ScIn2AlO6 [R3] by HSE03 -> calculated bandgap energy 3.9 eV
WSSe, two-dimensional (2D) nanosheet, biaxial strain ε<sub>∥</sub> = +1.5% by DFT-PBEsol -> average nearest-neighbour interatomic distance 2.453 Å, out-of-plane distance between the outermost atoms 3.208 Å, d<sub>min</sub>(S–first shell) 2.415 Å, longest S–neighbour distance in the first coordination sphere 2.415 Å
FeNi [P4/mmm], on the lattice of FePt by DFT-PBEsol -> magnetic moment 1.7 μB/atom [expt.: unstrained Fe0.5Ni0.5 (alloy, Fm-3m): saturation moment per atom = 1.56 μB (single crystal, 300 K, disordered, volume magnetization)]
Al<sub>2</sub>In<sub>4</sub>As<sub>3</sub>Sb<sub>3</sub> [C2, No. 5] by DFT-PBEsol -> calculated bandgap energy 0.2 eV
WC-type MoN [P-6m2] by DFT (LDA) -> atomic volume 10 Å³ per atom [expt.: MoN (P63mc): volume = 10.01 Å³/atom (diffraction)]
SrTiO<sub>3</sub> (STO) [P3m1, No. 156] by SCAN (remark: doubtful: it includes the strain energy of another functional's geometry) -> E<sub>form</sub> -3.1 eV/atom [expt.: SrTiO3 (Pm-3m): formation enthalpy = -398.9 kcal/mol]
PdRuSi2 [P21/m] by DFT-PBE -> atomic volume 14 Å³ per atom
Mo<sub>4</sub>W<sub>2</sub>TaTi [P4/mmm, No. 123] by DFT-PBEsol -> E<sub>form</sub> -0.1 eV/atom
MnCuSeTe [Fmm2, No. 42] by rev-vdW-DF2 (remark: not the ground state) -> E<sub>form</sub> -0.2 eV/atom
Mo<sub>2</sub>HfSi<sub>2</sub> [I4/mmm, No. 139] by DFT (LDA) (remark: doubtful: it includes the strain energy of another functional's geometry) -> E<sub>form</sub> -0.3 eV/atom
Co<sub>2</sub>Fe<sub>2</sub>Mn [Fmmm, No. 69], +2.25% (001) biaxial strain, out-of-plane dimension fixed by DFT-PBE -> magnetic moment 2.2 μB/atom
ordered In<sub>0.25</sub>Ga<sub>0.25</sub>Al<sub>0.5</sub>P [P-42m, No. 111] by PBEsol+SOC -> calculated lowest direct band-gap energy E<sub>dir</sub> 1.463 eV
Ga4Al3N7 [R3m] by PET-MAD-S 1.6 (machine-learned potential) -> E<sub>form</sub> -1.1 eV/atom
Si<sub>2</sub>N<sub>2</sub>O (disilicon dinitride oxide) [Cmc2<sub>1</sub>, No. 36], (001) in-plane biaxial strain of +1% by MACE-MPA-0 (machine-learned potential) -> atomic volume 12 Å³ per atom [expt.: unstrained Si2N2O (Cmc21): volume = 11.70 Å³/atom (diffraction)]
ordered InSe<sub>0.75</sub>S<sub>0.25</sub> [P3m1, No. 156] by HSE06@PBE -> calculated lowest direct band-gap energy E<sub>dir</sub> 0.988 eV
ordered Hf<sub>0.25</sub>Zr<sub>0.25</sub>Ti<sub>0.5</sub>Si [Pm, No. 6], (010) in-plane biaxial strain of +2% by DFT-PBEsol -> unit-cell edge length a 5.223 Å, unit-cell parameter b 3.638 Å, c-axis lattice parameter 6.801 Å, crystallographic density D<sub>x</sub> 6.139 g/cm^3, average nearest-neighbour interatomic distance 2.530 Å, d<sub>min</sub>(Zr–first shell) 2.703 Å
4H-Ag [P63/mmc], +2.4% biaxial strain in the (0001) plane by DFT-r2SCAN -> average DOS within approximately ±0.2 eV of the Fermi level 0.260 states/eV per atom, average electron speed at the Fermi level 14.20 10⁵ m/s
ordered In<sub>0.5</sub>Al<sub>0.5</sub>BP<sub>2</sub> [Amm2, No. 38], +1% strain applied along the [001] axis by PET-MAD-S 1.6+D3(BJ) (machine-learned potential) (remark: without LO-TO splitting) -> ω<sub>max</sub>(Γ) 679 cm-1
MgS (magnesium sulphide) [P6<sub>3</sub>mc, No. 186], (0001) in-plane biaxial strain of +1.2% by DFT (LDA) -> calculated bandgap energy 3.2 eV
NbTi<sub>3</sub>HfN<sub>5</sub> [I4mm, No. 107] by PET-OMat-S (machine-learned potential) -> bulk modulus K 270 GPa
AlScYN<sub>3</sub> [I4mm, No. 107] by DFT-PBE -> direction-averaged hole mass m<sub>h</sub> (harmonic mean) 0.407 m_0
ordered RuNiSi<sub>0.5</sub>Ge<sub>1.5</sub> [Pm, No. 6], with the lattice vectors of Co<sub>2</sub>Ni<sub>2</sub>SiGe<sub>3</sub> by DFT-PBEsol -> average DOS within approximately ±0.2 eV of the Fermi level 0.294 states/eV per atom
Mg6S3SeTe2 [P3m1] by PET-OMat-S (machine-learned potential) -> lowest zone-center optical phonon frequency (negative if imaginary) 23.36 cm-1
SnSi2O6 [C2], +1.6% biaxial strain in the (001) plane, other dimensions held by DFT-PBE -> direction-averaged hole mass m<sub>h</sub> (harmonic mean) 2.836 m_0
Fe4Co3Ni [Cmmm], -1.5% uniaxial strain along [010] by DFT-PBE -> atomic volume 11 Å³ per atom
HfSnGe<sub>2</sub> [R3m, No. 160] by DFT-PBE (remark: without LO-TO splitting) -> ω<sub>max</sub>(Γ) 210 cm-1
Ta<sub>2</sub>SnMnO<sub>8</sub> [C2/m, No. 12], treated as non-magnetic by DFT-PBEsol -> total energy relative to the ferromagnetically initialized calculation 1641 meV per Mn atom
Al<sub>5</sub>CuW<sub>2</sub> [P4/mmm, No. 123] by EAM (force field) -> atomic volume 16 Å³ per atom
cubic perovskite calcium tin oxide by DFT-PBEsol -> calculated bandgap energy 1.0 eV [expt.: CaSnO3 (Pnma): optical gap = 4.44 eV (at an unstated temperature)]
ordered Mg<sub>0.8</sub>Zn<sub>0.2</sub>O [R-3m, No. 166] by DFT (LDA) -> calculated lowest direct band-gap energy E<sub>dir</sub> 2.995 eV
Ni<sub>9</sub>Fe<sub>2</sub>Mn [P4/mmm, No. 123], (001) in-plane biaxial strain of +1.5% by RPBE -> average DOS within approximately ±0.4 eV of the Fermi level 0.760 states/eV per atom, spin polarization ratio near the Fermi energy -39.57 %, maximum spin magnetic moment on a single atom 3.208 μB
BaCuSF [P4/nmm] by DFT-HSE06 -> calculated lowest direct band-gap energy E<sub>dir</sub> 2.744 eV [expt.: optical gap = 3.2 eV (at about 300 K)]